{"compound": "B2 LuAu", "space_group": "Pm-3m", "method": "DFT (PBEsol)", "volume [A^3/atom]": 21.0, "experiment": "volume = 21.35 Å³/atom (diffraction)"}
{"compound": "YScGa2N4", "space_group": "P4mm", "method": "DFT-LDA", "remark": "doubtful", "direction-averaged hole mass m_h (harmonic mean) [m₀]": 0.391}
{"compound": "HfMo2", "space_group": "Fd-3m", "method": "RPBE", "enthalpy of formation [eV per atom]": -0.16, "experiment": "formation enthalpy = -19.2 kJ/mol (powder, high-temperature direct synthesis calorimetry)"}
{"compound": "SnCu", "space_group": "P6_3/mmc", "system": "on the lattice of AlCu", "method": "rev-vdW-DF2", "electronic density of states near the Fermi level (within about 0.2 eV) [states/eV per atom]": 0.433, "average band velocity magnitude at E_F [10⁵ m/s]": 9.033}
{"compound": "half-Heusler ScNiSb", "method": "DFT (PBEsol)", "volumetric mass density [g/cm3]": 6.806, "mean nearest-neighbour (NN) spacing [Å]": 2.614, "lattice parameter along the a axis [Å]": 6.037, "mean Sc-site bond distance (CN = 4) [Å]": 2.614, "experiment": "a = 6.065 Å (MgAgAs type (half-Heusler))"}
{"compound": "2H-SiC", "space_group": "P63mc", "system": "+0.5% biaxial strain in the (10-10) plane", "method": "PBEsol on HSE06 bands+SOC", "directionally averaged electron mobility at 300 K [cm² V⁻¹ s⁻¹]": 1584, "average electron mobility in the strained plane at 300 K [cm² V⁻¹ s⁻¹]": 1729, "electron mobility perpendicular to the strained plane at 300 K [cm² V⁻¹ s⁻¹]": 1293, "directionally averaged hole mobility at 300 K [cm² V⁻¹ s⁻¹]": 209.6, "mean in-plane hole mobility at 300 K (plane of strain) [cm² V⁻¹ s⁻¹]": 139.4, "hole mobility μ_h normal to the plane of strain at 300 K [cm² V⁻¹ s⁻¹]": 349.9, "experiment": "unstrained SiC (phase not stated): hole mobility = 40 cm²/(V s) (300 K, drift mobility, purest material); unstrained SiC (α): electron mobility = 400 cm²/(V s) (300 K, pure material)"}
{"compound": "ordered AlP0.5As0.5", "space_group": "P3m1", "system": "+1.2% biaxial strain in the (0001) plane", "method": "DFT (PBEsol)", "lattice parameter along the a axis [Å]": 3.979, "cell parameter along the c axis [Å]": 6.423, "volumetric mass density [g/cm3]": 3.015, "mean nearest-neighbour (NN) spacing [Å]": 2.404, "smallest first-neighbour distance of phosphorus [Å]": 2.379, "distance from phosphorus to the furthest atom in its first coordination sphere [Å]": 2.410}
{"compound": "Li2CaGeO4", "space_group": "I-42m", "system": "+1.5% biaxial strain in the (001) plane", "method": "r2SCAN meta-GGA", "volume [A^3/atom]": 10.9, "experiment": "unstrained Li2CaGeO4 (I-42m): volume = 10.89 Å³/atom (diffraction)"}
{"compound": "w-BN", "system": "at 8 GPa", "method": "PET-OMAD-S (machine-learned potential)", "remark": "without LO-TO splitting", "highest optical phonon frequency at Γ [cm-1]": 1150, "experiment": "BN (hexagonal, P63/mmc) at ambient pressure: highest zone-centre phonon = 1370 cm⁻¹ (Lorentz oscillator parameters from literature infrared data)"}
{"compound": "TiAg", "space_group": "P-3m1", "method": "r2SCAN meta-GGA", "electronic density of states near the Fermi level (within about 0.2 eV) [states/eV per atom]": 0.783, "average band velocity magnitude at E_F [10⁵ m/s]": 2.343, "unscreened plasma energy averaged over polarisation directions [eV]": 2.507, "free-carrier plasma energy in the ab plane [eV]": 2.404, "ħω_p,c [eV]": 2.701, "orientation-averaged ρλ product [10⁻¹⁶ Ω m²]": 18.85}
{"compound": "zinc blende AlP", "space_group": "F-43m", "system": "-1% uniaxial strain along [111]", "method": "WC", "theoretical min. direct gap [eV]": 3.070, "experiment": "unstrained AlP (zincblende, F-43m): smallest direct gap = 3.62 eV (300 K, excitonic gap, photoluminescence)"}
{"compound": "YAg2Cd", "space_group": "Fm-3m", "method": "DFT (PBEsol)", "volumetric mass density [g/cm3]": 8.568, "mean nearest-neighbour (NN) spacing [Å]": 2.972, "lattice parameter along the a axis [Å]": 6.864, "mean Y-site bond distance (CN = 8) [Å]": 2.972}
{"compound": "SrSnTe2", "space_group": "P4/mmm", "method": "DFT-LDA", "volume [A^3/atom]": 32.8}
{"compound": "zinc blende BP", "system": "+1.6% uniaxial strain along [001]", "method": "r2SCAN meta-GGA", "electron effective mass m* [m₀]": 0.30, "experiment": "unstrained BP (zincblende, F-43m): electron mass = 0.67 m_e (300 K)"}
{"compound": "NbCo2Al", "space_group": "P4/mmm", "method": "r2SCAN meta-GGA", "elastic stiffness c13 [GPa]": 152.3, "elastic stiffness c33 [GPa]": 329.3, "elastic stiffness c44 [GPa]": 124.1, "unscreened plasma energy averaged over polarisation directions [eV]": 5.457, "free-carrier plasma energy in the ab plane [eV]": 5.567, "ħω_p,c [eV]": 5.230}
{"compound": "B1 HfN", "method": "PET-OMAD-S (machine-learned potential)", "K_0 [GPa]": 264, "experiment": "bulk modulus = 260 GPa"}
{"compound": "rutile-type IrO2", "system": "+1.2% biaxial strain in the (001) plane", "method": "SevenNet-0 (machine-learned potential)", "volume [A^3/atom]": 11.1, "experiment": "unstrained IrO2 (P42/mnm): volume = 10.68 Å³/atom (diffraction)"}
{"compound": "CaCuO2", "space_group": "P4/mmm", "system": "+2% biaxial strain in the (100) plane", "method": "PBE+D3(BJ)", "remark": "doubtful", "mean in-plane normal stress in the tension-positive convention [GPa]": 4.091}
{"compound": "KLiSe", "space_group": "P4/nmm", "method": "DFT (PBEsol)", "remark": "without LO-TO splitting", "highest optical phonon frequency at Γ [cm-1]": 370}
{"compound": "B1 LiCl", "system": "+1.2% biaxial strain in the (001) plane", "method": "HSE06@PBE", "theoretical min. direct gap [eV]": 7.756, "experiment": "unstrained LiCl (NaCl structure, Fm-3m): band gap = 9.4 eV"}
{"compound": "L12 PtCu3", "system": "at 3 GPa", "method": "DFT (PBE)", "remark": "doubtful", "electronic density of states near the Fermi level (within about 0.2 eV) [states/eV per atom]": 0.444, "average band velocity magnitude at E_F [10⁵ m/s]": 5.325}
{"compound": "α-Mg3Sb2", "system": "-1.5% uniaxial strain along [11-20], other dimensions held", "method": "DFT (PBEsol)", "softest optical mode frequency at q = 0 (negative if unstable) [cm-1]": 76.93}
{"compound": "NaScS2", "space_group": "R-3m", "method": "DFT (PBEsol)", "remark": "without LO-TO splitting", "highest optical phonon frequency at Γ [cm-1]": 340}
{"compound": "rhombohedral BaTiO3", "space_group": "R3m", "system": "+3% uniaxial strain along [0001], other dimensions held", "method": "r2SCAN meta-GGA", "remark": "doubtful", "direction-averaged hole mass m_h (harmonic mean) [m₀]": 1.277}
{"compound": "β-NiAl", "method": "r2SCAN meta-GGA", "volume [A^3/atom]": 11.7, "experiment": "volume = 11.96 Å³/atom (diffraction)"}
{"compound": "HgZnSTe", "space_group": "R3m", "method": "r2SCAN meta-GGA", "lattice parameter along the a axis [Å]": 4.269, "cell parameter along the c axis [Å]": 20.70, "volumetric mass density [g/cm3]": 6.491, "mean nearest-neighbour (NN) spacing [Å]": 2.465}
{"compound": "HfSnS4", "space_group": "I-4", "method": "PET-OMAD-S (machine-learned potential)", "isotropic shear modulus μ (Hill approximation) [GPa]": 7.31, "VRH Young's modulus [GPa]": 18.27, "elastic stiffness c11 [GPa]": 19.77, "elastic stiffness c12 [GPa]": 2.64, "elastic stiffness c13 [GPa]": 12.65, "elastic stiffness c33 [GPa]": 24.96}
{"compound": "omega-Ti", "method": "DFT (PBEsol)", "volumetric mass density [g/cm3]": 4.826, "mean nearest-neighbour (NN) spacing [Å]": 2.671, "lattice parameter along the a axis [Å]": 4.514, "cell parameter along the c axis [Å]": 2.800, "smallest separation between any titanium atom and another atom [Å]": 2.606, "experiment": "a = 4.625, c = 2.813 Å (ω); Ti (P63/mmc): density = 4.5 g/cm³ (298 K)"}
{"compound": "B2 YZn", "method": "LDA (VWN)", "remark": "doubtful", "electronic density of states near the Fermi level (within about 0.4 eV) [states/eV per atom]": 0.928}
{"compound": "AgIr", "space_group": "P4/mmm", "method": "WC", "theoretical band gap [eV]": 0.00}
{"compound": "B2NP", "space_group": "I-42d", "system": "+1.5% biaxial strain in the (110) plane", "method": "DFT (PBEsol)", "lattice parameter along the a axis [Å]": 4.128, "cell parameter along the c axis [Å]": 8.192, "volumetric mass density [g/cm3]": 3.170, "mean nearest-neighbour (NN) spacing [Å]": 1.713, "smallest first-neighbour distance of nitrogen [Å]": 1.639, "distance from nitrogen to the furthest atom in its first coordination sphere [Å]": 1.654}
{"compound": "ScNi2Si2", "space_group": "Fmmm", "method": "r2SCAN meta-GGA", "electronic density of states near the Fermi level (within about 0.4 eV) [states/eV per atom]": 0.618}